First-principles data

Calculations on half-Heusler TiPtGe (F-43m) (-0.75% uniaxial strain along [110]) with GW (G0W0@HSE06) yield a theoretical smallest direct gap of 2.348 eV.

With DFT-PBEsol, we obtain for Bi2O2S (Pnnm) (+1% uniaxial strain along [001], other dimensions held) a theoretical smallest direct gap of 1.058 eV.

Calculations on Cd<sub>3</sub>Sn<sub>3</sub>Se<sub>2</sub>Te<sub>4</sub> (C2/m, No. 12) (in the unit cell of Pb<sub>3</sub>Sn<sub>3</sub>Se<sub>2</sub>Te<sub>4</sub>) with hybrid DFT (HSE06) (remark: doubtful) yield a theoretical smallest direct gap of 0.650 eV.

Calculations on LiCaCoH<sub>6</sub> (F-43m, No. 216) (+1% isotropic strain within the (110) plane) with M11-L yield a theoretical smallest direct gap of 3.951 eV.

Calculations on InAlS<sub>3</sub> (R3c, No. 161) with PBEsol+D3(BJ) yield a theoretical smallest direct gap of 1.603 eV.

With HSE06+D3, we obtain for SiSe2 (Ibam) (on the lattice of SiS2) a theoretical smallest direct gap of 2.918 eV.

Calculations on CaNiF<sub>6</sub> (R-3, No. 148) (uniaxial strain ε = +1.5% along [1-100]) with DFT (r2SCAN) yield a theoretical smallest direct gap of 2.376 eV.

Calculations on ordered Ga<sub>0.2</sub>Al<sub>0.8</sub>N (Immm, No. 71) (+3% strain along [010], no Poisson relaxation) with DFT-PBEsol yield a theoretical smallest direct gap of 3.334 eV.

Calculations on CdSnS<sub>2</sub> (R-3m, No. 166) with hybrid DFT (HSE06) yield a theoretical smallest direct gap of 0.792 eV.

With hybrid DFT (HSE06), we obtain for LaNiSb (F-43m, No. 216) a theoretical smallest direct gap of 1.462 eV.

With hybrid DFT (HSE06), we obtain for Y2S3 (P-3m1) a theoretical smallest direct gap of 2.968 eV. When Y2S3 (monoclinic, P21/m) is measured, the band gap is 2.58 eV.

Calculations on Sr<sub>2</sub>CuInO<sub>3</sub>S (P4/nmm, No. 129) with DFT-PBEsol yield a theoretical smallest direct gap of 0.738 eV. As measured, Sr2CuInO3S (P4/nmm) has a band gap of 2.29 eV (powder, diffuse reflectance).

Calculations on AlN (Fm-3m) (-0.5% biaxial strain in the (111) plane) with GLLB-SC yield a theoretical smallest direct gap of 8.170 eV. In experiments on AlN (F-43m), the smallest direct gap is 5.93 eV (film, spectroscopic ellipsometry).

Calculations on ordered Sc<sub>0.25</sub>In<sub>0.5</sub>Al<sub>0.25</sub>N (Cmmm, No. 65) (uniaxial strain ε = -3% along [001]) with hybrid DFT (HSE06) yield a theoretical smallest direct gap of 2.374 eV.

Calculations on NaLi2BiI6 (R3) with DD-RSH-CAM+SOC yield a theoretical smallest direct gap of 3.024 eV.

Calculations on ordered Zn<sub>0.25</sub>Cd<sub>0.75</sub>S<sub>0.25</sub>Se<sub>0.5</sub>Te<sub>0.25</sub> (Cm, No. 8) (uniaxial strain ε = +2% along [010]) with hybrid DFT (HSE06) yield a theoretical smallest direct gap of 1.445 eV, an energy relative to the unstrained cell of 1.723 meV/atom and a uniaxial stress, positive in tension of 0.985 GPa.